First-principles data

Crystal & Symmetry & Case & observed & Theory & Remark & Result \\
\hline
Hf3CrCo8 & R3m & - & - & r²SCAN & - & ρλ along the worst axis 24.4 ×10⁻¹⁶ Ω m²; current spin polarization 5 % \\
NbCoPt2 & Pmmn & - & - & r²SCAN & - & minimum niobium–platinum bond distance d_min 2.69 Å; minimum cobalt–platinum bond distance d_min 2.70 Å \\
C18H18ClFeN & P-1 & iron-57 Mössbauer spectra & - & r2SCAN+rVV10 & - & iron isomer shift referenced to α-Fe foil 0.40 mm/s; Fe Mössbauer ΔEQ 1.96 mm/s; main component Vzz of the EFG tensor at Fe 11.8 ×10²¹ V/m²; η of the EFG at Fe 0.01 \\
Zn4AsNI2 & I-4 & - & - & r²SCAN & - & calculated direct band gap with SOC 1.50 eV \\
YGeSi & Cmcm & - & - & r²SCAN & metallic, and in good metals electrons carry most of the heat & bulk-to-shear modulus ratio 1.54; speed of longitudinal sound waves 5.54 km s⁻¹; vt 3.27 km s⁻¹; mean sound velocity vm 3.62 km s⁻¹; Debye temperature (ΘD) 391 K; minimum lattice thermal conductivity 0.89 W/mK \\
La3IrGa & P-1 & - & - & r²SCAN & - & stiffness matrix element C24 -0.4 GPa; stiffness matrix element C25 -4.6 GPa; stiffness matrix element C26 4.2 GPa; stiffness matrix element C34 -1.2 GPa; stiffness matrix element C35 -3.1 GPa; stiffness matrix element C36 2.9 GPa \\
BaCd2 & Imma & - & - & r²SCAN & - & barium 5d density of states at the Fermi energy per eV per barium atom 0.90; cadmium 4d density of states at the Fermi energy per eV per cadmium atom 0.004 \\
Sc2NiAl4Ge2 & I4/mmm & - & - & r²SCAN & - & stiffness matrix element C11 195 GPa; stiffness matrix element C12 51.1 GPa; stiffness matrix element C13 57.2 GPa; stiffness matrix element C33 220 GPa; stiffness matrix element C44 57.9 GPa; stiffness matrix element C66 68.4 GPa \\
Zr5Si3 & I4/mcm & - & - & r²SCAN & - & interband ε2 at 3 eV 16; interband ε2 at 5 eV 12 \\
Ce4TiO4Se4 & C2/m & - & - & r²SCAN & - & volume per atom 21 Å^3/atom \\
PbAl2Ti2O8 & P-3 & - & - & r2SCAN shifted to the HSE06 gap & - & real part of the refractive index at 589 nm with the electric field perpendicular to c 1.86; nc(589 nm) 1.91 \\
Mo2Te3Se & P3m1 & - & - & r2SCAN+rVV10 shifted to the HSE06 gap & - & calculated excess of the optical onset over the energy gap 0.52 eV; direct absorption edge (α = 10 μm⁻¹) 1.64 eV; optical absorption coefficient for vertical transitions at a wavelength of 589 nm 25 per μm; theoretical maximum power conversion efficiency of a 0.5 μm thick solar cell from direct absorption 20.6 % \\
C14H18Cu2N2O14 & P-1 & - & - & HSE & - & calculated minimum vertical gap between the valence and conduction bands 3.73 eV \\
Y2RhSi3 & P63/mmc & - & - & r²SCAN & - & abs. cross section per particle volume (small sphere in water, 400–700 nm) 15 μm²/μm³; abs. cross section per particle volume (small sphere in water, 700–1350 nm) 5.7 μm²/μm³ \\
YMgInAl & Pmmm & - & - & r²SCAN & - & 450 nm reflectance 65 %; 550 nm reflectance 64 %; 633 nm reflectance 61 %; 650 nm reflectance 60 % \\
Ca3(AsO4)2 & R-3m & - & - & r²SCAN & - & r2SCAN-calculated gap in the absence of spin-orbit effects 5.03 eV \\
La2Bi4O9 & C2 & - & - & r2SCAN shifted to the HSE06 gap & - & n(0) 2.32; optical permittivity ε_opt 5.37; real part of the complex refractive index at 589 nm 2.44; long-wavelength refractive-index anisotropy 0.066; optical birefringence at 589 nm 0.103; direct absorption edge (α = 1 μm⁻¹) 2.95 eV \\
La3PdAg3 & Imm2 & - & - & r²SCAN & - & density of electronic states at εF 0.85 per eV per atom \\
HoCrO3 & Pnma & - & - & r2SCAN+U & - & holmium 5d occupation number per atom 1.2; barycentre of the filled part of the Ho 5d band referenced to the valence band edge Ev -3.85 eV; chromium 3d occupation number per atom 4.1; barycentre of the filled part of the Cr 3d band referenced to the valence band edge Ev -2.29 eV; oxygen 2p occupation number per atom 5.0; barycentre of the filled part of the O 2p band referenced to the valence band edge Ev -3.31 eV \\
Er8CoGa3 & P63mc & - & - & r²SCAN & - & main component Vzz of the EFG tensor at Co 1.80 ×10²¹ V/m²; η of the EFG at Co 0.00; magnitude of the Co quadrupole coupling constant 18.3 MHz; highest-frequency Co NQR line 3.93 MHz; main component Vzz of the EFG tensor at Ga 3.50 ×10²¹ V/m²; η of the EFG at Ga 0.63 \\
TiMnRhAl & I-4m2 & - & - & r²SCAN & - & energy above the convex hull 27 meV/atom; cohesive energy of the solid 4.90 eV/atom; density 6.74 g/cm3 \\
InIr4Se8 & F-43m & - & - & r²SCAN & - & main component Vzz of the EFG tensor at In 0.00 ×10²¹ V/m² \\
Zn2CoF6 & C2/c & - & - & r2SCAN+U & - & calculated E_gap 3.5 eV \\
K2U3O8(IO3)4 & P-1 & - & - & r²SCAN & - & ΔEf -1.8 eV/atom \\
GaI3 & P21/c & - & volume = 41.08 Å³/atom (diffraction) & r2SCAN+rVV10 & - & volume per atom 40 Å^3/atom \\
TlCrTeO6 & P-31c & - & - & r²SCAN & - & energy above the convex hull 0.0 meV/atom; cohesive energy of the solid 4.18 eV/atom; density 7.35 g/cm3; ΔHf (incl. SOC) -1.398 eV/atom \\
Mg4PdSn2 & Cmmm & - & - & r²SCAN & - & minimum magnesium–palladium bond distance d_min 2.84 Å; minimum magnesium–tin bond distance d_min 2.91 Å \\
MgTi2Ir2 & P4/mbm & - & - & r²SCAN & - & elastic shear modulus 56.0 GPa; Young's modulus 152 GPa; Poisson ratio (ν) 0.36; density 10.2 g/cm3; bulk modulus B 175 GPa; universal anisotropy index A^U 1.0 \\
CaCuTeF & P4/nmm & - & - & r²SCAN & - & compression modulus 63 GPa \\
SrZn2Al4 & Cmmm & - & - & r²SCAN & - & L* 87; CIELAB red-green coordinate a* 0.00; CIELAB b* -1; chroma C* 1 \\
YGaAl2 & Cmcm & - & - & r²SCAN & - & main component Vzz of the EFG tensor at Al -0.84 ×10²¹ V/m²; η of the EFG at Al 0.97; magnitude of the Al quadrupole coupling constant 2.96 MHz; highest-frequency Al NQR line 0.788 MHz \\
BaRuZn2In & P4/mmm & - & - & r²SCAN & - & minimum ruthenium–zinc bond distance d_min 2.47 Å; minimum ruthenium–indium bond distance d_min 2.54 Å; minimum barium–indium bond distance d_min 3.50 Å \\